How well do first-principles methods describe alpha-BaCu4S3?

Volume. Calculations give 18.26 Å³/atom with r2SCAN meta-GGA. Measurements give 18.03 Å³/atom (diffraction).